SC16 GaAs (Pa-3), Sb substituting for Ga, 1 in 32
functional: DFT-r2SCAN
lattice parameter a: 6.984 angstrom
⟨d⟩ from the doped site to its 4 NNs: 2.715 angstrom
relative change in volume per atom: 0.931 %

Ga₇As₂Sb₅ (Cm), neutral Sb_{Ga} center (site 6 of 7), 42-atom simulation cell, with respect to the elemental phases
functional: DFT-HSE06
remark: doubtful: it includes the strain energy of another functional's geometry
ΔEf: 1.70 eV

Cd3Hg2Se5 (R3m)
functional: DFT-HSE06
lattice parameter a: 4.357 angstrom
lattice constant c: 53.26 angstrom
density: 6.448 g cm⁻³
mean nearest-neighbour (NN) spacing: 2.664 angstrom
separation of the closest pair of atoms: 2.661 angstrom

CoNiMn₂ (P4/mmm)
functional: PET-OMat-S (machine-learned potential)
volume per atom: 12.1 Å³/atom

scheelite-type CaMoO₄ (I4₁/a), W_{Mo} center, 1 in every 8 substituted
functional: DFT-PBEsol
computed widest gap in the density of states around EF: 3.407 eV
computed occupied-unoccupied gap: 3.407 eV
measured: undoped CaMoO4 (I41/a): band gap = 3.87 eV (powder, optical band gap)

Ta₂AlC MAX phase, Sn_{Al} center, 1 in every 8 substituted
functional: DFT-HSE06
electronic density of states near the Fermi level (within about 0.4 eV): 0.274 states/eV per atom

SnZnSeTe (Cm), neutral V_{Te} center, 36-atom simulation cell, with respect to the elemental phases
functional: DFT (LDA)
remark: doubtful: it includes the strain energy of another functional's geometry
ΔEf: 1.25 eV

In₂GaNSb₂ (P3m1)
functional: DFT-PBEsol
formation energy: 0.20 eV atom⁻¹

Cu₂ZrS₃ (C2/m)
functional: SevenNet-l3i5 (machine-learned potential)
volume per atom: 18.9 Å³/atom

Mg₃Cd₄S₆Se (Cm), Au_{Cd} center (site 1 of 4), 1 in every 8 substituted
functional: DFT (LDA)
net spin magnetisation per cell: 0.958 μB
largest atomic spin magnetic moment: 0.196 μB

W5Mo3 (P4/mmm)
functional: r²SCAN+SOC
remark: doubtful
electronic density of states near the Fermi level (within about 0.2 eV): 0.414 states/eV per atom

YSc4Ir5 (P4/mmm), (101) surface, 9.5 Å film
functional: SevenNet-l3i5 (machine-learned potential)
surface energy: 1.78 J/m2

NbW₃S₇Te (P3m1), P_{S} center (site 4 of 7), 1 in every 21 substituted
functional: OFR2
electronic density of states near the Fermi level (within about 0.4 eV): 0.351 states/eV per atom

MgV₄O₁₀ (Amm2)
functional: HISS
largest atomic spin magnetic moment: 0.783 μB

Sr₂ZnAsBi (P2₁/m), neutral Zn_{Sr} center (3-fold site), supercell of 30 atoms
functional: DFT-r2SCAN
mean radial displacement of the defect's first coordination shell (positive outward): -0.103 angstrom
maximum atomic displacement in the host lattice: 0.154 angstrom

Ta2InSe2S2 (Imm2)
functional: DFT-PBEsol
compression modulus: 50 GPa

RbLi₂Br₂Cl (Imm2)
functional: PET-OMAD-S+D3(BJ) (machine-learned potential)
volume per atom: 23.8 Å³/atom

L12 TiPt3 (Pm-3m), Fe substituting for Pt, 1 in 24
functional: DFT-r2SCAN
lattice parameter a: 3.912 angstrom
⟨d⟩ from the doped site to its 12 NNs: 2.730 angstrom
relative change in volume per atom: -0.646 %

HfTeSe4 (C2/m), sheet, 1 layer
functional: r²SCAN+D3(BJ)
cleavage energy Ecl: 0.32 J/m2

InSbSe₃ (Cmc2₁), 2D form, layer count 1
functional: rVV10
cleavage energy Ecl: 0.37 J/m2

Na3LaCl6 (R-3)
functional: SevenNet-0+D3(BJ) (machine-learned potential)
remark: without LO-TO splitting
highest optical phonon frequency at Γ: 247 cm-1

YbSn₃, film with its surfaces parallel to the (111) planes, with a thickness of about 11 Å
functional: MVS
electronic density of states near the Fermi level (within about 0.2 eV): 0.334 states/eV per atom

GaAl₆P₆As (R3m), neutral V_{P} center (site 2 of 6), supercell of 42 atoms
functional: DFT-r2SCAN
mean radial displacement of the defect's first coordination shell (positive outward): -0.158 angstrom
maximum atomic displacement in the host lattice: 0.528 angstrom

HfZrPd₂Cu₂Al₂ (P-4m2), Zn_{Al} center (site 1 of 2), 1 in every 8 substituted
functional: DFT-r2SCAN
energy of substitution: 0.76 eV

Ta₃V₂CN₄ (P-6m2), Ti_{Ta} center (site 1 of 2), 1 in every 12 substituted
functional: DFT-PBEsol
energy of substitution: -0.46 eV

CuAu-ordered CuInS2 (P-4m2)
functional: DFT-HSE06
computed electronic band gap: 1.19 eV
measured: CuInS2 (chalcopyrite, I-42d): band gap = 1.53 eV (single crystal, 300 K, spectroscopic ellipsometry)

Hf₃Zr₂S₅Se₅ (Cm), 2D form, layer count 1
functional: r²SCAN+D3(BJ)
cleavage energy Ecl: 0.33 J/m2

TiVCrMn (P4mm), (110) slab, 8.2 Å thick layer
functional: vdW-DF2
remark: doubtful: the cells may be in different spin or electronic states, so their differences needn't come from the stated change
vacuum work function: 4.21 eV

MgAuZn₂ (I-4m2), (100) slab, 12.2 Å thick layer
functional: PET-MAD-S 1.6 (machine-learned potential)
surface energy: 1.00 J/m2

Cu5Sn (F-43m), neutral Cu vacancy (6-fold site), 24-atom cell, Cu-rich
functional: r²SCAN+D3(BJ)-ATM
ΔEf: 0.78 eV

TiRuRhZn, film with its surfaces parallel to the (110) planes, about 8 Å thick, with iridium in place of the outermost rhodium
functional: vdW-DF-cx
vacuum work function: 4.35 eV

MgZr6Sn (P-6m2)
functional: DFT-r2SCAN
lattice parameter a: 6.330 angstrom
lattice constant c: 5.168 angstrom